First-principles data

Formula & Symmetry & Case & Functional & Remark & Result & experiment \\
\hline
VSnSSe$_3$ & Cm & - & HSE06+D3(BJ) & - & formation energy -0.64 eV/atom & - \\
silver thiophosphate (Ag$_3$PS$_4$) & I$\bar{4}$2m & - & SevenNet-0 (machine-learned potential) & - & c$_{44}$ 11.08 GPa; ν$_H$ 0.415; longitudinal sound velocity v$_l$ (polycrystalline) 3.662 km s⁻¹; S-wave velocity of the polycrystalline material 1.395 km s⁻¹; Debye temperature from elastic constants 167.4 K & - \\
AgPb$_2$Br$_5$ & C2/c & P = 2 GPa & HSE06 & - & computed smallest valence-to-conduction band gap at the same k-point 3.006 eV & - \\
strontium thioaluminate (SrAl$_2$S$_4$) & I422 & - & PET-MAD-S 1.6 (machine-learned potential) & - & volume per atom 23.6 Å³ per atom & - \\
rutile tantalum dioxide & - & - & LDA+U & - & electronic DOS in a window of about ±0.2 eV centered on the Fermi energy 0.414 states/eV per atom & - \\
Sr$_2$ZnCd$_3$Ge$_2$Si$_2$ & C2 & - & r²SCAN & - & mean bond length at the Zn site for 4-fold coordination 2.634 Å; mean bond length at the Cd site for 4-fold coordination 2.743 Å & - \\
tellurium trioxide (TeO$_3$) & R$\bar{3}$c & P = 2 GPa & r²SCAN & - & c$_{44}$ 191.2 GPa; ν$_H$ 0.134; longitudinal sound velocity v$_l$ (polycrystalline) 6.624 km s⁻¹; S-wave velocity of the polycrystalline material 4.308 km s⁻¹; Debye temperature from elastic constants 627.2 K & - \\
BaCuZnIn & R3m & - & PBEsol & - & Debye temperature from elastic constants 198.8 K & - \\
Sn$_2$HfSiO$_8$ & Cmmm & - & PBEsol & without LO-TO splitting & top zone-centre optical mode 796 1/cm & - \\
Pb$_2$P$_2$Te$_5$ & P$\bar{3}$m1 & - & BEEF-vdW & without LO-TO splitting & top zone-centre optical mode 233 1/cm & - \\
Na2LaBiS4 & P2/m & - & r²SCAN & - & volume per atom 24.7 Å³ per atom & - \\
Mg$_4$ZnHgO$_6$ & C2/m & - & MACE-MPA-0 (machine-learned potential) & doubtful: the cell and its end members may not have kept one structure & alloy formation enthalpy from the C2/m parent compounds Mg$_5$HgO$_6$ and Zn$_5$HgO$_6$ 0.437 meV/atom & - \\
CuYIn & P63/mmc & - & HSE06 & - & compression modulus 71 GPa & - \\
ordered In$_{0.2}$Al$_{0.8}$P & I$\bar{4}$ & - & HISS+SOC & - & computed energy band gap 2.63 eV & - \\
AgZn$_2$GaTe$_4$ & I$\bar{4}$2m & - & PBEsol & - & compression modulus 50 GPa & - \\
Cd4ZnSeTe4 & I-4m2 & - & r2SCAN+SOC & doubtful: it includes the strain energy of another functional's geometry & formation energy -0.59 eV/atom & - \\
YIrCoSi$_2$ & I$\bar{4}$m2 & - & LAK & - & electronic DOS in a window of about ±0.2 eV centered on the Fermi energy 0.335 states/eV per atom & - \\
KRuSe$_2$ & R3m & - & BLYP & - & computed energy band gap 0.00 eV & - \\
hexagonal InGaO$_3$ & - & - & vdW-DF3-opt2 & - & volume per atom 11.7 Å³ per atom & volume 11.42 Å³/atom (diffraction) \\
Ga$_2$AlNP$_2$ & Imm2 & -3% biaxial strain parallel to (001) & PET-OMAD-S+D3(BJ) (machine-learned potential) & - & volume per atom 15.8 Å³ per atom & - \\
orthorhombic Ba4AsBr5 & No. 71 & - & AM05 & - & conduction-band effective mass 0.46 m₀ & - \\
Mo$_3$SnS$_7$Se & P3m1 & - & r2SCAN+D3(BJ) & - & volume per atom 19.3 Å³ per atom & - \\
BaSrLaHfO$_6$ & Cm & - & HSEsol & doubtful: the cell and its end members may not have kept one structure & alloy formation enthalpy from the C2/m parent compounds Ba$_2$LaHfO$_6$ and Sr$_2$LaHfO$_6$ 3.253 meV/atom & - \\
NaAlAsH & P63mc & - & PBE0 & - & compression modulus 38 GPa & - \\
BaMnWO$_6$ & P312 & +1% axial strain in the [11$\bar{2}$0] direction & evGW@r2SCAN & - & computed energy band gap 4.56 eV & - \\
iridium (Ir) & - & +1.6% axial strain in the [110] direction & vdW-DF-cx & - & computed energy band gap 0.00 eV & unstrained Ir (Fm-3m): band gap 0 eV (a metal, no gap) \\
Sn$_7$S$_5$Se$_2$ & R$\bar{3}$m & - & PET-OMAD-S (machine-learned potential) & - & c$_{44}$ 46.21 GPa; ν$_H$ 0.316; longitudinal sound velocity v$_l$ (polycrystalline) 4.016 km s⁻¹; S-wave velocity of the polycrystalline material 2.083 km s⁻¹; Debye temperature from elastic constants 239.4 K & - \\
AuAg5 & P4/mmm & - & r²SCAN & - & electron-phonon resistivity at 300 K 2.3 μΩ·cm & - \\
CsAgC$_2$ & P4/mmm & - & HSE06 & - & computed smallest valence-to-conduction band gap at the same k-point 3.476 eV & - \\
Ba$_3$CaBe$_2$N$_4$ & Amm2 & - & PET-OMAD-S (machine-learned potential) & doubtful: the cell and its end members may not have kept one structure & alloy formation enthalpy from the I4/mmm parent compounds Ba$_2$BeN$_2$ and Ca$_2$BeN$_2$ 68.57 meV/atom & - \\
Li$_3$Ag$_2$AuAt$_6$ & P31m & - & N12 & - & formation energy -0.62 eV/atom & - \\
La2S2HF & P-6m2 & - & SevenNet-l3i5 (machine-learned potential) & - & compression modulus 78 GPa & - \\